Simulation summary

Formula, Functional, Remark, Highest zone-center phonon [cm⁻¹], experiment
tetragonal TiSnO₃, PBEsol, without LO-TO splitting, 769, "TiSnO3 (R-3): highest zone-centre phonon = 706 cm⁻¹ (powder, 300 K, Raman)"